InGaSb2 in P3m1, (11-20) surface, 9.1 Å film
functional: DFT (PBEsol)
calculated energy gap: 0.93 eV
experimental value: bulk Ga0.5In0.5Sb (alloy, F-43m): band gap 0.43 eV

cubic ruthenium ditelluride
functional: r2SCAN meta-GGA
volume: 22.3 Å3/atom
experimental value: volume 21.75 Å³/atom (diffraction)

BaPbS$_{2}$ in P2$_{1}$/c
functional: DFT (PBEsol)
remark: doubtful: it includes the strain energy of another functional's geometry
ΔE$_{f}$: -1.33 eV per atom

In$_{3}$GaSe$_{4}$ in P3m1, sulfur atom occupying a selenium lattice site ($\mathrm{S_{Se}}$) (site 4 of 4), 1 in 16
functional: r²SCAN+D3(BJ)
remark: doubtful: it includes the strain energy of another functional's geometry
substitutional energy: -0.18 eV

HfTa$_{2}$C$_{3}$ in P$\bar{3}$m1, neutral hafnium vacancy defect ($\mathrm{Vac_{Hf}}$), 24-atom cell
functional: DFT-LDA
density of electronic states g(E) within roughly 0.4 eV on either side of the Fermi level: 0.261 states/eV per atom

Na$_{4}$MgTe$_{2}$Cl$_{2}$ (100) in I4/mmm, 5.9 Å film
functional: HSEsol
ionization potential (IP): 5.29 eV

HfVO$_{4}$, (010) slab, about 13 Å thick ({110} on the underlying tetragonal axes), with S for the outermost O
functional: DFT (PBEsol)
work function: 5.43 eV

W$_{3}$MoS$_{8}$ in Pmm2, antimony atom occupying a sulfur lattice site ($\mathrm{Sb_{S}}$) (site 1 of 4), 1 in 16
functional: HSE06 hybrid DFT
remark: doubtful
total magnetic moment per cell: 0.500 Bohr magnetons
highest spin moment of any atom: 0.079 Bohr magnetons

CuAu-ordered AlGaN$_{2}$
functional: r2SCAN meta-GGA
Γ-point frequency of the computational cell's topmost phonon branch: 720.4 1/cm
excess enthalpy over a mechanical mixture of F$\bar{4}$3m AlN and F$\bar{4}$3m GaN: 0.571 meV per atom

Ti$_{3}$Cr$_{2}$N$_{5}$ in C2/m
functional: DFT (PBEsol)
volume: 8.9 Å3/atom

Zn$_{3}$SSe$_{2}$ (11$\bar{2}$0) in P3m1, 4.0 Å film
functional: PET-OMAD-S (machine-learned potential)
surface energy: 0.34 J m⁻²

Cd5Se4Te in I-4m2
functional: DFT (PBE)
θ$_{D}$ from elastic constants: 175.0 K

NaCrSe2 in R-3m, Cd substituting for Na, 1 in 7
functional: DFT-LDA
substitutional energy: 1.88 eV

Li$_{8}$SeS$_{3}$O$_{16}$ in P1
functional: r2SCAN meta-GGA
excess enthalpy over a mechanical mixture of P21/c Li$_{2}$SO$_{4}$ and P21/c Li$_{2}$SeO$_{4}$: 1.829 meV per atom

AgIn in Pm
functional: DFT (PBEsol)
ΔE$_{f}$: -0.01 eV per atom

NiAs-type vanadium monophosphide
functional: WC
density of electronic states g(E) within roughly 0.4 eV on either side of the Fermi level: 0.622 states/eV per atom

HfZr2TiO8 in I-4, neutral Ti interstitial, 24-atom cell
functional: HSEsol
calculated max. energy gap near E$_{F}$: 2.814 eV
calculated E$_{gap}$ (HOMO-LUMO): 0.893 eV

indium(II) telluride in R3m, two-dimensional (2D) nanosheet, 2 layers
functional: HSE06 hybrid DFT
calculated minimum direct energy gap: 1.684 eV
experimental value: InTe (P63/mmc): band gap 2.1 eV (film, 1 layer, scanning tunnelling spectroscopy)

CaRh$_{2}$O$_{4}$ in Fd$\bar{3}$m
functional: PW91
calculated max. energy gap near E$_{F}$: 1.196 eV
calculated E$_{gap}$ (HOMO-LUMO): 1.196 eV

InGa3Al3P7 in Cm
functional: DFT (PBEsol)
ΔE$_{f}$: -0.44 eV per atom

PtCoO2 in R-3m, (11-20) surface, 7.0 Å film
functional: PET-OMat-S (machine-learned potential)
surface energy: 1.35 J m⁻²

calcium iridate in Cmcm, neutral oxygen vacancy defect ($\mathrm{Vac_{O}}$) (5-fold site), 30-atom cell
functional: DFT-LDA
density of electronic states g(E) within roughly 0.4 eV on either side of the Fermi level: 0.507 states/eV per atom

Fe$_{2}$CoNi (110) in P4/mmm, 7.2 Å film
functional: DFT (PBE)
work function: 4.60 eV

γ-MoNi$_{3}$ (100), 6.4 Å film
functional: EAM (force field)
surface energy: 1.60 J m⁻²